Computed values

Compound  Theory  Mean atomic volume [A^3/atom]  experimental value
galena (lead sulfide)  LAK  28  volume 26.15 Å³/atom (diffraction)